{"compound": "MgZn2O3", "space_group": "Cmc21", "system": "+3% biaxial strain in the (001) plane", "method": "mBJ", "computed band-gap energy [eV]": 3.18, "measured": "MgZn2O3 (alloy, P63mc): band gap 3.99 eV (film, optical transmission)"}
{"compound": "Ti2La3N3O4", "space_group": "I-4m2", "system": "P = 8 GPa", "method": "DFT-r2SCAN", "computed lowest direct band-gap energy E_dir [eV]": 1.330}
{"compound": "TaSi7C4Ge4", "space_group": "P3m1", "method": "rev-vdW-DF2", "density of electronic states g(E) within roughly 0.4 eV on either side of the Fermi level [states/eV per atom]": 0.282}
{"compound": "BiLaN2Br2", "space_group": "Pmm2", "method": "rVV10", "remark": "doubtful: it includes the strain energy of another functional's geometry", "heat of formation [eV per atom]": -0.53}
{"compound": "AlGa2As3", "space_group": "Cm", "method": "DFT-PBE", "hole effective mass (harmonic mean over directions) [m_e]": 0.097, "energy relative to the Imm2 ordering [meV/atom]": -0.233}
{"compound": "Nb2TaP3", "space_group": "P-3m1", "method": "DFT-PBE", "atomic volume [Å^3/atom]": 16.3}
{"compound": "NiCoRuSi6", "space_group": "P3m1", "method": "SCAN", "density of electronic states g(E) within roughly 0.2 eV on either side of the Fermi level [states/eV per atom]": 0.333}
{"compound": "GaIn2ScN4", "space_group": "P3m1", "method": "DFT-HSE06", "computed lowest direct band-gap energy E_dir [eV]": 1.822}
{"compound": "CdHg4Se5", "space_group": "Imm2", "method": "SevenNet-l3i5 (machine-learned potential)", "heat of formation [eV per atom]": -0.29}
{"compound": "YAl2N3", "space_group": "Cmc21", "method": "HSE06@PBE", "computed lowest direct band-gap energy E_dir [eV]": 3.783}
{"compound": "ZrCu", "space_group": "Cm", "system": "biaxially strained by +1% in the (010) plane", "method": "PET-OMAD-S (machine-learned potential)", "atomic volume [Å^3/atom]": 17.0}
{"compound": "GaMoAs", "space_group": "I4mm", "system": "biaxially strained by +0.8% in the (110) plane", "method": "DFT-PBEsol", "density of electronic states g(E) within roughly 0.2 eV on either side of the Fermi level [states/eV per atom]": 0.235, "mean magnitude of the group velocity on the Fermi surface [10⁵ m/s]": 3.605, "strain energy [meV/atom]": 2.284, "half-trace of the in-plane stress tensor (compression negative) [GPa]": 2.970}
{"compound": "TcOsO6", "space_group": "P4/mmm", "system": "P = 8 GPa", "method": "DFT-PBEsol", "density of electronic states g(E) within roughly 0.2 eV on either side of the Fermi level [states/eV per atom]": 0.282}
{"compound": "MnTe", "space_group": "P63/mmc", "system": "biaxially strained by +2.4% in the (0001) plane", "method": "DFT (LDA)", "atomic volume [Å^3/atom]": 17.9, "measured": "unstrained MnTe (Fm-3m): volume 26.73 Å³/atom (diffraction)"}
{"compound": "LiAuReCl6", "space_group": "R3", "method": "DFT-r2SCAN", "largest on-site spin moment [μB]": 1.846}
{"compound": "ZrSiO4", "space_group": "Cmmm", "system": "at 6 GPa", "method": "HSE06@PBE", "computed lowest direct band-gap energy E_dir [eV]": 3.386}
{"compound": "BiSb3Se2Te4", "space_group": "Imm2", "method": "DFT-r2SCAN", "longest Se–neighbour distance in the first coordination sphere [Å]": 3.197}
{"compound": "InB3N2P2", "space_group": "P3m1", "method": "DFT (LDA)", "atomic volume [Å^3/atom]": 10.9}
{"compound": "Si2CN4", "space_group": "Aea2", "system": "+2.4% equibiaxial strain in (001), other strain components zero", "method": "PW91", "strain energy [meV/atom]": 17.33, "half-trace of the in-plane stress tensor (compression negative) [GPa]": 8.709}
{"compound": "AlInPAs", "space_group": "P3m1", "system": "biaxially strained by +1% in the (0001) plane", "method": "DFT-PBEsol", "remark": "doubtful", "static dielectric constant ε0": 12.7}
{"compound": "GeSnO2", "space_group": "P4mm", "system": "lattice parameters set to CdSnO2 values", "method": "r2SCAN+rVV10", "CBM effective mass [m_e]": 0.28}
{"compound": "HgCdSeTe", "space_group": "Pmm2", "method": "Stillinger-Weber (force field)", "atomic volume [Å^3/atom]": 30.8}
{"compound": "In2PAs", "space_group": "P-4m2", "system": "P = 4 GPa", "method": "DFT-PBEsol", "remark": "without LO-TO splitting", "highest Γ-point phonon frequency [cm^-1]": 325}
{"compound": "δ-GaSe", "system": "biaxially strained by +3% in the (0001) plane", "method": "PBE0@PBE", "computed band-gap energy [eV]": 1.35, "measured": "GaSe (P63mc): band gap 2.3 eV (film, 3 layers, 77 K, scanning tunnelling spectroscopy)"}
{"compound": "GeSi4C4Sn", "space_group": "P3m1", "method": "rev-vdW-DF2", "remark": "doubtful", "density of electronic states g(E) within roughly 0.2 eV on either side of the Fermi level [states/eV per atom]": 0.190}
{"compound": "Al3InSb4", "space_group": "Amm2", "method": "DFT-PBE", "computed band-gap energy [eV]": 0.88}
{"compound": "SnInTe2", "space_group": "P4/mmm", "system": "biaxially strained by +0.5% in the (001) plane", "method": "DFT-PBEsol", "remark": "without LO-TO splitting", "highest Γ-point phonon frequency [cm^-1]": 105}
{"compound": "Al7GaP8", "space_group": "Pm", "system": "+2% [010] uniaxial strain, lateral dimensions fixed", "method": "LAK", "CBM effective mass [m_e]": 0.34}
{"compound": "Pd2Pt2GeSi3", "space_group": "Pm", "system": "ε_[010] = -2.25%, uniaxial", "method": "rSCAN", "density of electronic states g(E) within roughly 0.2 eV on either side of the Fermi level [states/eV per atom]": 0.272}
{"compound": "Ge2TeSe", "space_group": "P4/mmm", "method": "rev-vdW-DF2", "atomic volume [Å^3/atom]": 24.7}
{"compound": "SnZnO3", "space_group": "R3c", "system": "biaxially strained by -2.4% in the (0001) plane", "method": "DFT-PBE", "CBM effective mass [m_e]": 0.19}
{"compound": "CuTe", "system": "sheet, +0.5% biaxial strain in its plane", "method": "DFT-PBEsol", "WF [eV]": 4.45}